Computed values

DFT-PBEsol predicts that MoNbCr2N4 (P3m1) ((0001) biaxial strain, ε_∥ = +1.5%, ε_⊥ = 0) has a mean distance to the nearest neighbour of 2.091 Å, a shortest distance from Cr to its first shell of neighbours of 2.038 Å and a longest distance from Cr to its first shell of neighbours of 2.091 Å. DFT-PBE predicts that ZrCu (Cm) (biaxial ε_∥ = -1.2%, (100) plane) has a density of states within about 0.2 eV of the Fermi level of 0.980 states/eV per atom. DFT-PBE predicts that NbTa5N6 (Cm) (remark: doubtful) has a density of states within about 0.4 eV of the Fermi level of 0.110 states/eV per atom. Measurements on unstrained MgF2 (P42/mnm) find a refractive index of 1.38 (at 500 nm) and a size of the birefringence of 0.012 (single crystal, at 589.3 nm). Measurements on unstrained MgF2 (rutile, P42/mnm) find an electronic permittivity of 1.91. DFT-PBEsol predicts that sellaite (MgF2) (biaxial ε_∥ = -3.6%, (001) plane) has a lowest optical phonon at the zone centre (negative if imaginary) of 41.18 cm⁻¹, a mean electronic relative permittivity of 2.058, a long-wavelength refractive index (mean over directions) of 1.435 and a birefringence (extraordinary less ordinary index) of 0.021. DFT-PBE predicts that GaV6Si (Pm-3) (biaxial ε_∥ = +1.5%, (001) plane) has a net moment of 0.0 μB/atom. Measurements on CeO2 (Fm-3m) find a density of 7.3 g/cm³ (given as specific gravity). DFT-PBEsol predicts that CeO2 (P42/mnm) has a density of 6.159 g/cm³, a mean distance to the nearest neighbour of 2.245 Å, a lattice constant a of 5.074 Å, a lattice constant c of 3.605 Å and a shortest distance from Ce to another atom of 2.245 Å. DFT (LDA) predicts that In4BAsSb4 (R-3m) has a volume of 24 Å³/atom. DFT-PBE predicts that ScNaK2F6 (P4/mmm) (ordered P4/mmm structure with 67% unlike-atom pairs) has an energy relative to the Fm-3m order of 55.52 meV/atom. EAM (force field) gives ordered W0.25Mo0.75 (P-1) a shear modulus (Hill average) of 132.1 GPa, a Young's modulus (Hill average) of 344.2 GPa, a highest zone-centre vibration of the computed cell of 283.3 cm⁻¹ and an energy relative to the P2/m order of 0.886 meV/atom. In the lab, unstrained RuAs2 (Pnnm) shows a volume of 16.61 Å³/atom (diffraction). DFT-PBEsol gives anduoite (RuAs2) (-1.5% uniaxial strain parallel to [010]) a volume of 16 Å³/atom. rVV10 predicts that TiHf3Se4Te4 (P3m1) (on the lattice of TiPt3Se4Te4) has a density of states within about 0.4 eV of the Fermi level of 0.326 states/eV per atom. DFT-PBE predicts that Pd2BaCSe (P4mm) has a density of states within about 0.2 eV of the Fermi level of 0.364 states/eV per atom. MACE-MPA-0 (machine-learned potential) gives Cd4GeSiO8 (I-4) a lowest optical phonon at the zone centre (negative if imaginary) of 55.08 cm⁻¹. In experiments on Nb2C (phase not stated), the formation enthalpy is -45.4 kcal/mol (298 K). DFT-PBE predicts that Nb2C (Pbcn) has an energy of formation of -0.6 eV/atom. revTPSS gives Mg4SnSiO8 (P3m1) (+0.5% uniaxial strain along [0001]) a hole mass (harmonic mean over directions) of 3.243 m_e, an energy relative to the unstrained cell of 0.192 meV/atom and a uniaxial stress, positive in tension of 1.328 GPa. DFT-PBE gives CrW2NbC4 (Pmm2) a volume of 10 Å³/atom. DFT (LDA) predicts that Ga2CS (P3m1) (+3% biaxial strain in the (0001) plane) has a lowest optical phonon at the zone centre (negative if imaginary) of 99.79 cm⁻¹. DFT-PBEsol predicts that MgNa2Se2 (Ibam) (-1.2% uniaxial strain parallel to [001]) has a longest distance from Se to its first shell of neighbours of 3.275 Å and a mean transverse strain of 0.251 %. As measured, BiPt (P63/mmc) at ambient pressure has a volume of 22.13 Å³/atom (diffraction). rev-vdW-DF2 predicts that NiAs-type BiPt (at 4.5 GPa) has a volume of 23 Å³/atom. HSEsol gives CuYCl4 (P2/m) a computed band gap of 2.8 eV. DFT (LDA) predicts that GeBiSbSe4 (R3m) (+1.5% biaxial strain in the (0001) plane) has a volume of 24 Å³/atom. DFT-PBEsol predicts that BaAl2HfO6 (R32) has a density of 7.170 g/cm³, a mean distance to the nearest neighbour of 1.993 Å, a lattice constant a of 5.340 Å and a lattice constant c of 13.11 Å. Experiment gives Al (Fm-3m) a volume of 16.60 Å³/atom (diffraction). MACE-MPA-0 (machine-learned potential) gives Al a volume of 16 Å³/atom. PET-OMAD-S (machine-learned potential) gives ordered Y3Sc0.5Ga0.5N4 (C2/m) a lowest optical phonon at the zone centre (negative if imaginary) of -57.99 cm⁻¹.